Simulation summary

Calculations on cubic ZnHf$_2$Se$_4$ (space group Fd$\bar{3}$m, cubic) with r2SCAN yield a net magnetic moment μ of 0.00 μB per atom.
Calculations on rhombohedral bismuth phosphide (BiP) (space group R3m, rhombohedral) with HSE06 yield a calculated smallest valence-to-conduction band separation at the same k-point of 0.50 eV.
Calculations on tetragonal GaAl$_4$As$_5$ (space group I$\bar{4}$, tetragonal) with r2SCAN+rVV10 yield a bulk modulus B of 77 GPa.
Calculations on RbBa2SiO4F (space group I4/mcm) with r2SCAN, of the electrons alone, at long wavelengths yield a Δn of 0.026 and a RI of 1.738.
Calculations on KDyS2 (space group R-3m) with Meep, on r2SCAN with the gap of HSE06 yield an ER of the wire-grid polarizer (WGP) at 193 nm of 25.7 dB and a transmission of the wire grid at 193 nm of 30 %.
With r2SCAN, we obtain for ScHfZrN3 (space group P3m1) a density of 8.46 g/cm3, an energy relative to competing phases of 22 meV per atom, an energy of cohesion of 7.12 eV atom⁻¹ and a DOS at E$_F$ of 0.25 per eV per atom.
Calculations on rhombohedral Na$_4$SrBi$_2$ (space group R$\bar{3}$m, rhombohedral) with QSGW yield a calculated electronic band gap of 1.11 eV.
With r2SCAN, we obtain for hexagonal YbGa$_2$N$_2$ (space group P6$_3$/mmc, hexagonal) a bulk modulus B of 137 GPa.
Calculations on orthorhombic Li$_2$PbSe$_3$ (space group Cmc2$_1$, orthorhombic) with r2SCAN+rVV10 yield a mean atomic volume of 26.2 Å^3/atom.
Calculations on orthorhombic MgCdSb$_4$ (space group F222, orthorhombic) with r2SCAN+rVV10 yield a density of 5.57 g/cm3, an energy relative to competing phases of 30 meV per atom and an energy of cohesion of 2.51 eV atom⁻¹.
Calculations on hexagonal LiBaSn (space group P6$_3$/mmc, hexagonal) with r2SCAN yield a mean atomic volume of 33.4 Å^3/atom.
With r2SCAN, we obtain for trigonal Ni$_{11}$GaGe$_4$Si$_2$O$_{24}$ (01$\bar{1}$1) (space group P$\bar{3}$m1, trigonal) a γ$_{surf}$ of 1.24 J/m².
With HSE06, we obtain for orthorhombic PdSi$_2$O$_5$ (space group Pnma, orthorhombic) a formation energy per atom of -2.26 eV atom⁻¹.
Calculations on GeSe (space group R-3m) with r2SCAN+D4 yield a bulk modulus B of 31 GPa. In the lab, GeSe (Pnma) shows a bulk modulus of 37.9 GPa.
With r2SCAN+rVV10, we obtain for rhombohedral MgZnTeSe (11$\bar{2}$0) (space group R3m, rhombohedral) a γ$_{surf}$ of 0.53 J/m².
With r2SCAN+rVV10, we obtain for monoclinic Se$_{11}$S (space group P2, monoclinic) (temperature: 300) a r2SCAN BTE lattice thermal conductivity along c at 300 K of 3.16 W/mK.
With r2SCAN, we obtain for tetragonal CuAuAl$_4$ (space group P4/mmm, tetragonal) a lowest principal value of ρ$_e$-ph at 300 K from the r2SCAN functional of 6.03 μΩ·cm, a r2SCAN electrical resistivity anisotropy ratio (max/min) of 1.36, a phonon-limited resistivity at 77 K from the Ziman formula (r2SCAN) of 0.75 μΩ·cm, a phonon-limited (1/ρ)(dρ/dT) at T = 300 K from r2SCAN of 0.394 % per K, a τ$_{Drude}$(300 K) of 14.8 fs and an unscreened plasma frequency ω$_p$ from the r²SCAN functional of 7.07 eV.
With r2SCAN+rVV10, from the optical spectrum, we obtain for IrPdPt (space group P4/nmm) a Drude plasma energy ħω_p of 6.70 eV.
Calculations on Bi2WO6 (space group Pca21) with HSE06 yield a calculated electronic band gap of 3.31 eV.
Calculations on tetragonal Li$_{10}$Bi$_4$Te$_3$ (space group P4/mmm, tetragonal) with r2SCAN+rVV10 yield a formation energy per atom of -0.78 eV atom⁻¹.
With r2SCAN+rVV10, we obtain for Zn3Al5SiSb3Te4 (space group Pm) a density of 4.57 g/cm3, an energy relative to competing phases of 24 meV per atom and an energy of cohesion of 3.26 eV atom⁻¹.
With r2SCAN's bands fitted to HSE06's (with spin-orbit coupling), we obtain for YCdSbTe (space group P3m1) (temperature: 900, bands: hse06, carriers: holes, doping: 19) a bandgap of the input band structure (HSE06 with SOC) of 0.84 eV.
With r2SCAN+rVV10, we obtain for the (010) surface of Ga5P3Se3 (space group Pmm2) a γ$_{surf}$ of 0.79 J/m².
With r2SCAN, we obtain for orthorhombic Ba$_2$Ag$_7$ (space group Cmcm, orthorhombic) a spectral bandwidth of optical hyperbolicity of 0.00 eV, a CIELAB chroma of 8, a lightness index L* of 83, a redness (a*) of 0.00, a CIELAB yellow-blue coordinate b* of 8 and a minimum plasma energy over polarizations of 2.60 eV.